First-principles data

We ran rVV10 on Sn2TeSe [Pmc21] and found that its a-axis lattice constant is 4.390 Å, its length of lattice vector b is 4.735 Å, its c lattice constant is 12.18 Å, its density is 5.822 g cm⁻³ and its average distance from each atom to its closest neighbor is 2.869 Å.
We ran PBEsol on NaBeSb [P6₃/mmc] (-0.8% (0001) biaxial strain) and found that its lowest optical-branch frequency at the BZ center (negative for an imaginary mode) is 49.05 1/cm.
We ran PBE on La3YO6 [R-3] and found that its E_f is -3.5 eV atom⁻¹.
We ran PBE on nickel [I4/mmm] and found that its Voigt–Reuss–Hill shear modulus is 78.31 GPa, its Hill Young's modulus E_H is 207.6 GPa, its largest atomic spin magnetic moment is 0.149 μ_B, its ν_H is 0.325, its polycrystalline longitudinal elastic wave velocity v_l is 5.797 km s⁻¹ and its polycrystalline shear wave velocity is 2.950 km s⁻¹. Experimentally, Ni (Fm-3m) has a longitudinal speed of sound of 5.83 km/s (298 K, isotropic average from elastic moduli) and a transverse speed of sound of 2990 m/s. Experimentally, Ni (fcc, Fm-3m) has a shear modulus of 79 GPa (commercial purity), a Young's modulus of 210 GPa, an ordered moment of 0.6 μB (for Ni, 0 K, neutron diffraction) and a Poisson's ratio of 0.3 (298 K).
We ran MACE-MPA-0 (machine-learned potential) on Mg₆CdO₇ [R3̄m] (remark: without LO-TO splitting) and found that its highest Γ-point phonon frequency is 593 1/cm.
We ran PBEsol on chalcopyrite silver selenogallate (uniaxially strained by +1.6% along [100]) and found that its calculated VBM–CBM gap is 0.2 eV. When unstrained AgGaSe2 (chalcopyrite, I-42d) is measured, the band gap is 1.83 eV (300 K).
We ran r2SCAN+rVV10 on SnMoS4 [P2/m] and found that its a-axis lattice constant is 5.621 Å, its length of lattice vector b is 3.458 Å, its c lattice constant is 6.446 Å, its density is 4.545 g cm⁻³, its average distance from each atom to its closest neighbor is 2.443 Å and its lattice angle β of the conventional cell is 91.70 deg.
We ran PBE on w-BN [P63mc] (+1.5% uniaxial strain along [0001]) and found that its directionally averaged hole effective mass (harmonic mean) is 0.686 m_e, its strain energy E_s is 4.050 meV per atom and its uniaxial tensile stress (negative in compression) is 14.19 GPa.
When Ca₆SiGeN₂ [Fm3̄m] is calculated with PBEsol, the bulk modulus K is 61 GPa.
We ran rev-vdW-DF2 on ZnGeO₂ [P4mm] (lattice fixed to that of PtGeO₂) and found that its average distance from each atom to its closest neighbor is 2.051 Å and its mean distance between the zinc site and the 4 closest atoms is 2.016 Å.
When chromium thiobromide [Pmmn] (under an applied pressure of 4 GPa) is calculated with rev-vdW-DF2, the lowest optical-branch frequency at the BZ center (negative for an imaginary mode) is 81.54 1/cm.
We ran PBE on GeSc₂Te₄ [I4̄m2] and found that its mean atomic volume is 29 Å3/atom.
We ran PBEsol on KAuTe₅ [Ibam] (remark: doubtful: it includes the strain energy of another functional's geometry) and found that its E_f is -0.2 eV atom⁻¹.
When Rb₄PtPdC₄ [P3̄m1] (-3% (0001) biaxial strain) is calculated with PBEsol, the perpendicular strain ε_⊥ along the (0001) normal is 0.232 %.
When Ca₂CuCo₂O₅ [C2] is calculated with PBE+U, the mean atomic volume is 12 Å3/atom.
We ran PBEsol on B2 TiPt and found that its mean atomic volume is 15 Å3/atom. In the lab, it shows a volume of 16.26 Å³/atom (diffraction).
We ran GFN1-xTB (tight binding) on zinc-blende SiGe [F-43m] (+1.2% biaxial strain in the (110) plane) and found that its strain energy E_s is 3.056 meV per atom and its average of the two in-plane principal stresses (tension taken as positive) is 1.728 GPa.
When a 2D slab of InGaSSe is calculated with PBEsol (remark: doubtful), the VBM depth below vacuum is 6.4 eV.
When BAlP₂ [P4̄m2] ([110]–[001] shear strain: +1.5%) is calculated with HSE06@PBE, the calculated direct band gap is 1.459 eV.
We ran GLLB-SC on 4H-SiC [P63mc] (+2% biaxial strain in the (0001) plane, other dimensions held) and found that its directionally averaged hole effective mass (harmonic mean) is 0.518 m_e. In experiments on unstrained SiC (4H, P63mc), the hole mass is 1 m_e (density-of-states).
When Pd₄SiGe₃ [I4mm] is calculated with r²SCAN (remark: doubtful: it includes the strain energy of another functional's geometry), the E_f is -0.4 eV atom⁻¹.
We ran rev-vdW-DF2 on Ge₃Ti₅C₅Sn₃ [P3m1] and found that its mean density of states in a window of roughly ±0.4 eV centred on E_F is 0.545 states/eV per atom.
We ran WC on LuCoMnO₄ [R3m] (-3% (0001) biaxial strain) and found that its calculated VBM–CBM gap is 0.0 eV.
When BaTiPCl [R3m] is calculated with PET-OMat-S (machine-learned potential), the E_f is -1.2 eV atom⁻¹.
We ran SevenNet-0 (machine-learned potential) on B2 TiAu [Pm-3m] and found that its mean atomic volume is 18 Å3/atom. Measurements on it find a volume of 17.23 Å³/atom (diffraction).
We ran HSEsol on cubic antiperovskite Ca₃NBi and found that its calculated direct band gap is 1.020 eV.
When trigonal elemental selenium (+3% uniaxial deformation along [112̄0], cell otherwise fixed) is calculated with PBE+D3(BJ) (remark: without LO-TO splitting), the highest Γ-point phonon frequency is 206 1/cm. In the lab, unstrained Se (P3221) shows a highest zone-centre phonon of 237 cm⁻¹ (Raman-active A1 mode).
We ran PET-OMAD-S (machine-learned potential) on GaY2N3 [P3m1] and found that its bulk modulus K is 122 GPa.
When coloradoite (mercury(II) telluride) (under an applied pressure of 3 GPa) is calculated with PET-OMat-S (machine-learned potential), the mean atomic volume is 34 Å3/atom. Experiment gives HgTe (F-43m) at ambient pressure a volume of 33.85 Å³/atom (diffraction).
We ran MACE-MPA-0 (machine-learned potential) on Ti3MoAl8 [Amm2] (remark: without LO-TO splitting) and found that its highest Γ-point phonon frequency is 339 1/cm.
When HfTiMoN₃ [I4mm] is calculated with MACE-MPA-0 (machine-learned potential), the bulk modulus K is 273 GPa.
We ran MACE-MPA-0 (machine-learned potential) on lanthanum lutetium oxide [P2₁/m] and found that its mean atomic volume is 15 Å3/atom.